DFT results

Calculations on trigonal HfSSe [P3m1] (+1% biaxial strain in the (0001) plane) with PET-OMAD-S+D3(BJ) (machine-learned potential) yield an E_strain of 1.883 meV per atom and an average in-plane normal stress (+ tensile, − compressive) of 1.389 GPa. With PBE, we obtain for a 2D sheet of InSbSTe2 (on the lattice of BiSbSTe2) (remark: doubtful) an E_vac − E_CBM of 5.38 eV. Calculations on hexagonal Hf5Si3 [P63/mcm] with LAK yield an electronic density of states near the Fermi level (within about 0.4 eV) of 0.431 states/eV per atom. With PBEsol, we obtain for trigonal HfTiTaN3 [P3m1] an electronic density of states near the Fermi level (within about 0.2 eV) of 0.388 states/eV per atom. With r2SCAN, we obtain for tetragonal ordered Zr0.5Ti0.5O2 [P-4m2] (at 5 GPa) a dilatation ΔV/V of -2.599 %. With PBE, we obtain for a sheet of HfSe2 (on the lattice of HfS2) an avg. NN distance r_NN of 2.663 Å, a thickness d from the bottommost to the topmost atom of 3.255 Å and an average nearest-neighbor distance at the 3-coordinate Se site of 2.663 Å. With WC, we obtain for trigonal ordered Cd0.5Zn0.5O [P3m1] (+1.5% biaxial strain in the (10-10) plane) (remark: doubtful: it includes the strain energy of another functional's geometry) an E_strain of 4.007 meV per atom. With PET-OMat-S (machine-learned potential), we obtain for cubic NiCu7 [Fm-3m] a wavenumber of the lowest-lying optical phonon at the Brillouin zone centre (negative if imaginary) of 117.6 cm⁻¹. With PBE, we obtain for tetragonal RuNiAl2 [P4/mmm] (+0.8% uniaxial strain along [001]) (remark: without LO-TO splitting) a highest optical phonon frequency at Γ of 365 cm⁻¹. Calculations on monoclinic Ti2PtPdSi4 [Pm] with PET-MAD-S 1.6 (machine-learned potential) (remark: without LO-TO splitting) yield a highest optical phonon frequency at Γ of 424 cm⁻¹. With PBEsol, we obtain for InGa6AlN8 [Cm] (-3% uniaxial strain along [100]) an average volume per atom of 11.5 Å³ per atom. In the lab, unstrained Sn (I41/amd) shows a volume of 27.05 Å³/atom (diffraction). With GFN1-xTB (tight binding), we obtain for β-Sn [I41/amd] (+1% biaxial strain in the (110) plane) an average volume per atom of 22.5 Å³ per atom. With PBE, we obtain for a sheet of HfVSe2Te2 an electronic density of states near the Fermi level (within about 0.2 eV) of 0.464 states/eV per atom, a spin polarization near the Fermi level of 64.73 % and a largest on-site spin moment of 1.855 μB. Calculations on trigonal Ga6PN5 [P31m] (+1.5% biaxial strain in the (0001) plane, other dimensions held) with PBEsol yield an E_strain of 6.815 meV per atom and an average in-plane normal stress (+ tensile, − compressive) of 5.561 GPa. Calculations on spinel Co2AlO4 with PBEsol yield an average volume per atom of 9.7 Å³ per atom. With LDA, we obtain for orthorhombic ordered Cd0.75Zn0.25Te0.5Se0.5 [Cmm2] (+0.75% uniaxial strain along [010]) an electron band mass of 0.05 m_e. Calculations on a 2D sheet of WS2 (+1% biaxial strain in its plane) with PBE yield an electron band mass of 0.29 m_e. With PBEsol, we obtain for orthorhombic Ni3Cu3Sn2 [Amm2] (+0.75% biaxial strain in the (001) plane) an average volume per atom of 13.2 Å³ per atom. With PET-OMat-S (machine-learned potential), we obtain for trigonal Co5PtNi4 [P3m1] an average volume per atom of 11.5 Å³ per atom. With r2SCAN, we obtain for epsilon-W2C an average volume per atom of 12.5 Å³ per atom. Calculations on monoclinic HfVSe4 [Pc] with MACE-MPA-0 (machine-learned potential) yield a wavenumber of the lowest-lying optical phonon at the Brillouin zone centre (negative if imaginary) of 48.92 cm⁻¹. In experiments on Pb0.5Sr0.5TiO3 (alloy), the optical gap is 3.55 eV (film). With SCAN, we obtain for SrPbTi2O6 [P4/mmm] a calculated band-gap energy of 2.30 eV. With HSEsol, we obtain for trigonal K2TiF6 [P-3m1] (+3% shear strain between [11-20] and [1-100]) a calculated band-gap energy of 7.10 eV. With LDA, we obtain for monoclinic HfWO4 [P21/c] a lattice parameter a of 5.662 Å, a lattice parameter b of 4.805 Å, a c-axis lattice parameter of 5.696 Å, a density ρ of 10.19 g/cc, an avg. NN distance r_NN of 1.996 Å and a lattice parameter β (conventional cell) of 116.3 deg. Calculations on tetragonal Ru2Ni [P4/nmm] (-1% biaxial strain in the (100) plane) with r2SCAN yield a c-axis lattice parameter of 10.69 Å, a density ρ of 11.58 g/cc, an avg. NN distance r_NN of 2.539 Å, a minimum first-shell distance around Ni of 2.445 Å, a longest Ni–neighbour distance in the first coordination sphere of 2.668 Å and an ε_zz (z normal to the (100) plane) of 0.685 %. Calculations on monoclinic Zr7C3N4 [C2/m] with MACE-MPA-0 (machine-learned potential) yield a bulk modulus of 254 GPa. Calculations on orthorhombic InCuOTe [Pmm2] with PET-OMAD-S (machine-learned potential) yield an average volume per atom of 20.3 Å³ per atom. With GFN1-xTB (tight binding), we obtain for In2PAs [P-4m2] (+1% biaxial strain in the (100) plane) an E_strain of 1.564 meV per atom and an average in-plane normal stress (+ tensile, − compressive) of 0.918 GPa. With r2SCAN+D3(BJ), we obtain for W2SeTe3 [P21/m] a ΔE_f of -0.23 eV atom⁻¹. Calculations on orthorhombic TaWO4 [Cmmm] (+2% biaxial strain in the (001) plane) with WC yield a calculated band-gap energy of 0.00 eV. Measurements on RuAs2 (Pnnm) find a band gap of 0.8 eV. Calculations on marcasite-type RuAs2 with LDA yield a calculated band-gap energy of 0.43 eV. With PBE, we obtain for orthorhombic SrHgO2 [Pnma] (remark: doubtful: it includes the strain energy of another functional's geometry) a ΔE_f of -1.74 eV atom⁻¹.